Compound	Symmetry	Case	Theory	Remark	Maximum zone-center phonon frequency (no LO-TO splitting) [cm^-1]	measured
HfNb2Sn	P21/m	-	PET-OMat-S (machine-learned potential)	without LO-TO splitting	226	-
strontium yttrium silver selenide SrYAgSe3	Cmcm	-	MACE-MPA-0 (machine-learned potential)	without LO-TO splitting	186	-
ordered GaTe0.125Se0.5S0.375	P3m1	-	PET-OMAD-S+D3(BJ) (machine-learned potential)	without LO-TO splitting	329	-
UHg2 intermetallic	P6/mmm	-	PBEsol	without LO-TO splitting	121	-
calcium lanthanum gallium silicide CaLaGaSi	Amm2	-	PET-OMat-S (machine-learned potential)	without LO-TO splitting	270	-
CuRh2Te4	Fd-3m	-	MACE-MPA-0 (machine-learned potential)	without LO-TO splitting	206	-
strontium magnesium silver phosphide Sr3Mg2Ag2P4	P-3m1	-	PET-MAD-S 1.6 (machine-learned potential)	without LO-TO splitting	337	-
scandium tantalum oxide Sc4Ta2O11	P-1	-	SevenNet-l3i5 (machine-learned potential)	without LO-TO splitting	795	-
EuPtAl2 intermetallic	R3m	-	MACE-MPA-0 (machine-learned potential)	without LO-TO splitting	337	-
HfAgSi2	P4/nmm	-	PBEsol	without LO-TO splitting	312	-
TaAu2Cu intermetallic	P4/mmm	-	PET-OMat-S (machine-learned potential)	without LO-TO splitting	174	-
wurtzite CdO	P63mc	+1% uniaxial strain along [11-20]	PET-OMat-S (machine-learned potential)	without LO-TO splitting	421	unstrained CdO (rocksalt, Fm-3m): highest zone-centre phonon 262 cm⁻¹ (infrared measurements)
TaPd2Ni	I4/mmm	-	LDA	without LO-TO splitting	252	-
V2RhPt intermetallic	P4/mmm	-	PET-OMat-S (machine-learned potential)	without LO-TO splitting	292	-
Ni2CuGa intermetallic	P4/mmm	-	PET-OMat-S (machine-learned potential)	without LO-TO splitting	267	-
ordered Hf0.5Zr0.5Sb0.5P0.5	P-6m2	-	PET-MAD-S 1.6 (machine-learned potential)	without LO-TO splitting	384	-
Cr2Ir3Pt3 intermetallic	Fmmm	-	PET-OMat-S (machine-learned potential)	without LO-TO splitting	216	-
Pb5CdSeTe5	P3m1	-	GFN1-xTB (tight binding)	without LO-TO splitting	170	-
C3H5N5	P21/c	at 2 GPa	r2SCAN+D3(BJ)	without LO-TO splitting	3245	-
Mn2Pd5Co intermetallic	P3m1	-	SevenNet-l3i5 (machine-learned potential)	without LO-TO splitting	326	-
TiZnSn	P63/mmc	-	PBEsol	without LO-TO splitting	200	-
B2 NiAl	Pm-3m	-	r2SCAN	without LO-TO splitting	311	-
Ir8Pt intermetallic	I4/mmm	-	PET-OMat-S (machine-learned potential)	without LO-TO splitting	185	-
Ir4Rh4Zn4Al3Ga	P-42m	-	PET-OMAD-S (machine-learned potential)	without LO-TO splitting	361	-
Cr2CoGe	P4/mmm	-	r2SCAN	without LO-TO splitting	314	-
platinum iridium germanide PtIr3Ge2	P-6m2	-	PET-OMat-S (machine-learned potential)	without LO-TO splitting	228	-
ordered ScAs0.5Sb0.5	R-3m	-	PET-OMAD-S (machine-learned potential)	without LO-TO splitting	244	-
BaSrHgSi	F-43m	-	PET-OMAD-S (machine-learned potential)	without LO-TO splitting	141	-
C4H12F4O2Se2Sn2	P-1	-	rVV10	without LO-TO splitting	3082	-
Fe5PdNi6 intermetallic	Immm	-	EAM (force field)	without LO-TO splitting	289	-
strontium copper cadmium fluoride SrCuCd2F8	Cmmm	-	MACE-MPA-0 (machine-learned potential)	without LO-TO splitting	410	-
Au7Al intermetallic	I4/mmm	-	EAM (force field)	without LO-TO splitting	212	-